First-principles data

Crystal  Space group  Case  Functional  Remark  Result  lab value
wurtzite SiC  -  at 4 GPa  GW (G0W0@PBE)  -  computed Eg 3.11 eV  SiC (2H, P63mc) at ambient pressure: band gap 3.2 eV
BeO  P42/mnm  -  DFT-PBEsol  -  Voigt–Reuss–Hill shear modulus 128.0 GPa; Young's modulus (Voigt–Reuss–Hill average) 318.2 GPa; relative energy vs. the wurtzite polymorph 18.84 meV per atom; VRH Poisson's ratio 0.243; longitudinal wave speed cL in a polycrystal 11.39 km s⁻¹  BeO (P63mc): shear modulus 168 GPa (isotropic average of measured elastic constants), Poisson's ratio 0.26 (ceramic, 99.5% BeO), longitudinal speed of sound 11.44 km/s (ceramic, 99.9% pure, 0.6% porosity); BeO (wurtzite, P63mc): Young's modulus 310 GPa (ceramic, 298 K)
HgMgS2  P3m1  -  PET-MAD-S 1.6 (machine-learned potential)  -  C44 14.33 GPa; VRH Poisson's ratio 0.367; longitudinal wave speed cL in a polycrystal 3.980 km s⁻¹; shear sound speed (polycrystalline) 1.827 km s⁻¹; Debye temperature from elastic wave velocities 211.2 K  -
body-centered cubic Rb  -  -  PBEsol+SOC  -  V/N 86.2 Å³ per atom  volume 88.14 Å³/atom (77 K, diffraction)
Be2AlRh3  P-3m1  -  DFT (LDA)  -  formation energy per atom -0.79 eV/atom  -
cubic Na₂S  -  -  DFT (LDA)  -  V/N 21.7 Å³ per atom  volume 23.39 Å³/atom (diffraction)
CdCN2  R-3m  -  DFT-PBEsol  doubtful  hole effective mass mh* harmonically averaged over directions 0.819 m₀  -
ZnTe  R3m, No. 160  -  DFT-PBEsol  -  V/N 27.9 Å³ per atom  ZnTe (F-43m): volume 28.22 Å³/atom (diffraction)
CaGe₂  I4/mmm, No. 139  -  DFT-PBEsol  doubtful: the cell is unstable against strain in DFT  C11 53.42 GPa; C12 30.22 GPa; C13 10.48 GPa; C33 169.9 GPa; C44 -21.26 GPa  -
antifluorite K₂PtCl₆  Fm3̄m, No. 225  -  DFT-r2SCAN  -  V/N 26.0 Å³ per atom  volume 25.14 Å³/atom (100 K, diffraction)
CaCN₂  R3̄m, No. 166  biaxially strained by +0.8% in the (0001) plane  DFT-r2SCAN  -  V/N 14.7 Å³ per atom  unstrained CaCN2 (R-3m): volume 14.54 Å³/atom (diffraction)
A15 Mo₃Al  -  at 6 GPa  MACE-MPA-0 (machine-learned potential)  -  V/N 15.0 Å³ per atom  -
bcc Mo  -  +1% [111] uniaxial strain  DFT-PBEsol  -  unit cell dimension a 3.133 Å; theoretical density 10.37 g/cc; average nearest-neighbor distance 2.705 Å; minimum first-shell distance around Mo 2.705 Å; longest Mo bond length in the first coordination shell 2.737 Å; average Poisson strain -0.324 %  unstrained Mo (Im-3m): density 10.1 g/cm³ (293 K); unstrained Mo (bcc, Im-3m): a = 3.147 Å (standard value)
Be  P6₃/mmc, No. 194  at 10 GPa  PBE+D3  -  lowest zone-centre optic mode frequency (negative when imaginary) 508.3 cm-1  -
ordered W₀.₅Mo₂.₅Pt  P4̄m2, No. 115  -  DFT-r2SCAN  -  V/N 15.5 Å³ per atom  -
B2 IrAl  -  -  DFT-r2SCAN  without LO-TO splitting  top zone-centre optical mode 295 cm-1  -